[DFT (r2SCAN)] CuV2O6 (copper vanadium oxide) [P-1], (10-1) surface plane: ionization potential (IP) = 7.4 eV
[DFT (r2SCAN)] intermetallic CaCu4Sn [F-43m]: modulus of elasticity in shear = 51 GPa, tensile modulus = 131 GPa
[DFT (r2SCAN)] intermetallic Mn3Cu [Cmcm]: atomic volume = 14 Å^3/atom
[DFT (r2SCAN)] Nb3B2 (niobium boride) [P4/mbm], (100) surface plane: surface energy = 3.3 J/m^2
[DFT (r2SCAN)] NbNiAl [Imma], (121) surface: surface energy = 2.3 J/m^2
[DFT (r2SCAN)] Na4SnO3 (sodium tin oxide) [Cc]: atomic volume = 17 Å^3/atom
[DFT (r2SCAN)] inverse spinel MgIn2O4 [Imma]: magnetization M = 0.0 μ_B/atom
[DFT (r2SCAN)] Li2Sr2Nb3O10 (lithium strontium niobium oxide) [I4/mmm]: magnetization M = 0.0 μ_B/atom
[DFT (r2SCAN)] Th2Al3Si [Pmm2], (010) surface: surface energy = 1.2 J/m^2
[DFT (r2SCAN)] intermetallic Fe7Pt [Im-3m]: magnetization M = 2.5 μ_B/atom
[hybrid DFT (HSE06)] LiAlGeSe4 [I-4]: computed Eg = 2.7 eV
[diffusion Monte Carlo on cohesion (with LDA's fixed nodes, against r²SCAN)] Mg7SiN6 [Ibam]: ΔE_coh (DMC − DFT) = -0.05 eV atom⁻¹
[r²SCAN+U] MgHg2Se3 (magnesium mercury selenide) [Cmc2_1]: atomic volume = 28 Å^3/atom
[r²SCAN+U] TiVO4 (titanium vanadium oxide) [P2/c]: atomic volume = 10 Å^3/atom
[hybrid DFT (HSE06)] Ca2Zn3Pb6 [Cmcm]: computed Eg = 0.0 eV
[DFT (r2SCAN)] VMnB3 (vanadium manganese boride) [Cmcm], (111) surface plane: workfunction = 4.7 eV
[DFT (r2SCAN)] intermetallic Ti2Mn4Al3 [I4/mmm]: compression modulus = 82 GPa
[r²SCAN+rVV10] AcAgBi2 [P4/nmm], (103) surface: surface energy = 0.8 J/m^2
[DFT (r2SCAN)] Sr2MgH6 (strontium magnesium hydride) [P-3m1], (01-11) surface plane: surface energy = 0.5 J/m^2
[HSEsol] K2SiTe4 [P2_1/c]: atomic volume = 36 Å^3/atom
[DFT (r2SCAN)] SmRhGe3 (samarium rhodium germanide) [I4mm], (101) surface plane: surface energy = 1.1 J/m^2
[DFT (r2SCAN)] Mg2SiO4 [P-3m1]: compression modulus = 125 GPa [experimental value: Mg2SiO4 (Pnma): bulk modulus 129.5 GPa (295 K, Voigt-Reuss-Hill average of measured elastic constants)]
[hybrid DFT (HSE06)] Ba3Sc4O9 (barium scandium oxide) [R-3m]: computed Eg = 5.0 eV
[DFT (r2SCAN)] Ni3Cu [I4/mmm]: largest atom-resolved magnetic moment = 0.75 μ_B, spontaneous magnetization = 0.52 T, spin polarization ratio at the Fermi energy (absolute value) = 63 %, energy of the lowest non-ferromagnetic order relative to the ferromagnetic state = 55.3 meV per magnetic atom